First-principles data

β-Ge3N4 in P63/m was studied in r2SCAN, where its calculated direct gap Eg,dir equals 2.709 eV.

Within r2SCAN+rVV10, a neutral O vacancy (site 3 of 3) in BaPbTi2O6 in Imm2 (30-atom cell) is found to have a calculated largest gap near EF of 1.943 eV and a calculated energy of the lowest unoccupied state relative to the highest occupied state of 0.260 eV.

Within PBE, GaIn3P4 in No. 215 is found to have a G_VRH of 34.61 GPa, an E_VRH of 87.80 GPa, a highest Γ-point phonon frequency of the simulation cell of 317.0 1/cm, a ΔE_mix vs. F-43m InP and F-43m GaP of 16.52 meV atom⁻¹, a ν (Hill average) of 0.269 and a Vickers hardness HV from an empirical formula of 5.226 GPa.

N substituting for O in YAlO3 in R-3c (8.33% N) was studied in r2SCAN, where its total spin magnetic moment of the cell equals 0.998 μB.

Within PW91, the (101) surface of CuO in No. 131 (slab thickness = 10.3 Å) is found to have a vacuum work function of 5.56 eV. When CuO (tenorite, C2/c) is measured, the work function is 5.3 eV.

The (10-10) surface of hcp Mg in No. 194 (slab thickness = 11.0 Å) was studied in PBEsol, where its mean distance to the closest neighbouring atom equals 3.104 Å, its film thickness (nucleus to nucleus) equals 8.896 Å and its minimum distance between any two atoms equals 3.101 Å.

Neutral interstitial nitrogen in δ′-NbN (nitrogen-rich, 36 atoms/cell) was studied in SevenNet-l3i5 (machine-learned potential), where its E_f equals 2.94 eV.

Within TPSS, hafnium on the scandium site in AlScO3 perovskite (sublattice concentration 1/8) (remark: doubtful) is found to have a total spin magnetic moment of the cell of 0.034 μB and a highest spin moment of any atom of 0.133 μB.

Within r2SCAN+rVV10, Zn substituting for Ni in LaNiSi in I41md (under -1.5% of biaxial strain in the (001) plane (on the ordered crystal's own axes), 1 in 10) is found to have an average DOS within approximately ±0.4 eV of the Fermi level of 0.703 states/eV per atom.

Within PW91, the (110) surface of D03 GaFe3 (slab thickness = 8.0 Å) is found to have an average DOS within approximately ±0.2 eV of the Fermi level of 0.918 states/eV per atom, an electron spin polarization in an energy window around EF of -42.20 % and a highest spin moment of any atom of 2.442 μB.

Mo3TaS6Te2 in No. 187 was studied in LDA, where its average DOS within approximately ±0.4 eV of the Fermi level equals 0.235 states/eV per atom.

Ga2AlTl3Se5Te in No. 8 was studied in revPBE+D3(BJ), where its directional harmonic mean hole mass ⟨1/mh*⟩⁻¹ equals 0.140 m0.

Within MACE-MPA-0 (machine-learned potential), Zr2GeSi3N8 in No. 6 is found to have a bulk elastic modulus of 113 GPa.

Within PBEsol, InB5N6 in No. 8 is found to have an average volume per atom of 7.8 Å³/atom.

Within PBE, the (100) surface of Li3PSe4 in No. 121 (slab thickness = 14.9 Å) is found to have an electron affinity χ of 4.01 eV.

NiCo2Mn in No. 25 was studied in SevenNet-0 (machine-learned potential), where its ΔHf equals 0.04 eV/atom.

The (10-10) surface of TaW2 in No. 164 (slab thickness = 15.8 Å) was studied in PBEsol, where its calculated band gap equals 0.00 eV.

Within vdW-DF-cx, nitrogen on the carbon site in Si5C in No. 119 (sublattice concentration 1/5) (remark: doubtful: it includes the strain energy of another functional's geometry) is found to have an energy of substitution of -0.57 eV.

Within HSE06, In3GaTeSe3 in P3m1 is found to have a calculated largest gap near EF of 1.139 eV and a calculated energy of the lowest unoccupied state relative to the highest occupied state of 1.139 eV.

Within PBE, tantalum on the hafnium site in Hf2Al4C5 in No. 12 (sublattice concentration 1/6) is found to have a lattice parameter a of 5.747 Å, a b lattice parameter of 3.318 Å, a cell parameter along the c axis of 13.77 Å, a mean dopant-site bond length (CN = 6) of 2.307 Å and a per-atom volume change ΔV/V0 of -0.911 %.

The (010) surface of monoclinic KO3Cl in No. 11 (slab thickness = 14.0 Å) was studied in r2SCAN, where its mean distance to the closest neighbouring atom equals 1.739 Å, its film thickness (nucleus to nucleus) equals 13.34 Å and its minimum distance between any two atoms equals 1.476 Å.

Within PBEsol, In4Te3 in No. 166 is found to have a lattice parameter a of 4.299 Å, a cell parameter along the c axis of 38.72 Å, a density of 6.770 g/cm^3, a mean distance to the closest neighbouring atom of 3.049 Å and a minimum distance between any two atoms of 3.031 Å.

Within HSE06+D3(BJ), SnHfSr2O6 in No. 12 is found to have a calculated largest gap near EF of 5.890 eV and a calculated energy of the lowest unoccupied state relative to the highest occupied state of 5.890 eV.

A slab cut parallel to the (001) plane of WTa2Si6 (film thickness ca. 13 Å, {0001} surface in the underlying hexagonal setting) was studied in RPBE, where its average DOS within approximately ±0.2 eV of the Fermi level equals 0.578 states/eV per atom.

Within PBE, Heusler InCu2Lu in No. 225 is found to have a lattice parameter a of 6.563 Å, a density of 9.793 g/cm^3, a mean distance to the closest neighbouring atom of 2.842 Å and a minimum distance between any two atoms of 2.842 Å. In experiments on it, a = 6.509 Å (diffraction).

ZnAgPt2 in No. 123 was studied in optB86b-vdW, where its average DOS within approximately ±0.4 eV of the Fermi level equals 0.372 states/eV per atom.

Within PBE, Bi2Pt2HfSr in No. 160 is found to have an average DOS within approximately ±0.4 eV of the Fermi level of 0.223 states/eV per atom.

A neutral lithium-on-indium antisite in InLiTe2 in No. 156 (relative to the pure elements, supercell of 36 atoms) was studied in PET-OMat-S (machine-learned potential), where its E_f equals 0.36 eV.

The (11-20) surface of Zr2CS MAX phase (slab thickness = 6.8 Å) was studied in PBEsol, where its mean distance to the closest neighbouring atom equals 2.306 Å, its film thickness (nucleus to nucleus) equals 5.454 Å and its minimum distance between any two atoms equals 2.203 Å.

Within AM05, the (100) surface of Ni2InSb in Pmn21 (5.7 Å film) is found to have an average DOS within approximately ±0.2 eV of the Fermi level of 0.635 states/eV per atom.

Within PBEsol+D3(BJ), the (100) surface of monoclinic InGaO3 in C2/m (12.9 Å film) is found to have an electron affinity χ of 5.17 eV.

Within PBE, gallium on the silicon site (site 1 of 8) in NiPd2Pt5Si8 in No. 6 (12.5% Ga substitution) is found to have a lattice parameter a of 6.042 Å, a b lattice parameter of 3.546 Å, a cell parameter along the c axis of 11.24 Å, a mean dopant-site bond length (CN = 8) of 2.636 Å and a per-atom volume change ΔV/V0 of 0.798 %.